DFT results

When zirconium molybdenum selenide (ZrMoSe4) [Pmmn] (with the lattice vectors of ZrMoS4) is calculated with BEEF-vdW, the calculated energy gap is 0.00 eV.

When scandium hafnium oxide (Sc2Hf2O7) [C2/m] is calculated with r2SCAN+D3(BJ)-ATM (remark: doubtful), the conduction-band effective mass is 0.63 mₑ.

We ran DFT (LDA) on AgCuCdSiSe4 [I-4] (uniaxial strain ε = +3.6% along [110]) (remark: doubtful: the gap is so narrow that the bands may be crossed or inverted) and found that its calculated energy gap is 0.04 eV.

When Ga2InNSb2 [Cm] is calculated with DFT-r2SCAN, the lattice constant a is 7.011 Å, the length of lattice vector b is 12.09 Å, the unit cell dimension c is 4.093 Å, the crystallographic density D_x is 6.032 g/cc, the avg. NN distance r_NN is 2.233 Å and the mean Sb–neighbor distance (4 nearest neighbors) is 2.691 Å.

When CdZn3SSe3 [Cm] is calculated with DFT (LDA), the hole effective mass m_h* harmonically averaged over directions is 0.247 mₑ.

We ran DFT-HSE06 on strontium magnesium oxide (Sr2Mg3O5) [Immm] and found that its calculated direct band gap is 3.340 eV.

When intermetallic ScLu3Zr2 [P-62m] is calculated with DFT-PBEsol, the ΔE_f is 0.03 eV per atom.

We ran r2SCAN+rVV10 on Rb2CrF5 [P4/mmm] (+1.5% biaxial strain in the (001) plane) and found that its net spin moment is 0.00 μB/atom.

When AlVO4 [Fd-3m] is calculated with DFT-r2SCAN, the crystallographic density D_x is 3.599 g/cc, the avg. NN distance r_NN is 1.724 Å, the lattice constant a is 8.061 Å and the mean Al-site bond distance (CN = 8) is 2.562 Å.

We ran rVV10 on B20 RuSi (uniaxial strain ε = -3% along [001]) (remark: doubtful: the gap is so narrow that the bands may be crossed or inverted) and found that its calculated direct band gap is 0.280 eV. Experiment gives unstrained RuSi (P213) a band gap of 0.31 eV (activated resistivity).

We ran AM05 on strontium rhodium cobalt arsenide (SrRhCoAs2) [I-4m2] and found that its near-Fermi-level density of states (DOS, window half-width ≈ 0.4 eV) is 0.765 states/eV per atom.

We ran r2SCAN-L on Ag2GaBSe4 [I-4] and found that its calculated energy gap is 1.15 eV.

When orthorhombic perovskite LaScO3 ((001)-plane biaxial strain: +0.8%) is calculated with SCAN+rVV10, the average volume per atom is 13.3 A^3/atom. When unstrained LaScO3 (Pnma) is measured, the volume is 13.31 Å³/atom (diffraction).

We ran DFT-PBEsol on yttrium rhodium cobalt phosphide (YRhCoP2) [I-4m2] (with the lattice vectors of CaRhCoP2) and found that its lowest zone-center optical phonon frequency (negative if imaginary) is 128.1 cm⁻¹.

When SnSi2Ge2 [Cm] is calculated with DFT-PBEsol, the calculated energy gap is 0.18 eV.

We ran vdW-DF2 on intermetallic KNaMg2Bi2 [P4mm] and found that its lowest zone-center optical phonon frequency (negative if imaginary) is 47.70 cm⁻¹.

When SrSiN2 [I-42d] is calculated with TM, the ΔE_f is -1.25 eV per atom.

When intermetallic TiPtNiZn [I-4m2] is calculated with mBEEF (remark: doubtful: it includes the strain energy of another functional's geometry), the ΔE_f is -0.71 eV per atom.

We ran DFT-r2SCAN on MgAlGaSnAs4 [I-4] (under 3 GPa) and found that its average volume per atom is 24.0 A^3/atom.

We ran PET-MAD-S 1.6 (machine-learned potential) on magnesium cadmium zinc oxide (Mg2CdZn2O5) [R-3m] (uniaxial strain ε = +0.75% along [1-100]) and found that its energy difference ΔE with respect to the unstrained lattice is 0.399 meV per atom and its uniaxial stress (+ tensile, − compressive) is 1.629 GPa.

When Sc3C2 [R-3c] is calculated with DFT-PBEsol, the bulk modulus B is 133 GPa.

We ran DFT-PBEsol on HfRu2B2 [I4/mmm] (at 12 GPa) and found that its average volume per atom is 11.4 A^3/atom.

We ran DFT-PBEsol on gallium phosphide (GaP3) [R-3m] and found that its calculated energy gap is 0.00 eV.

When Zn5S3Te2 [C2] (uniaxial strain ε = -3% along [010]) is calculated with PET-OMat-S (machine-learned potential), the energy difference ΔE with respect to the unstrained lattice is 3.070 meV per atom and the uniaxial stress (+ tensile, − compressive) is -1.360 GPa.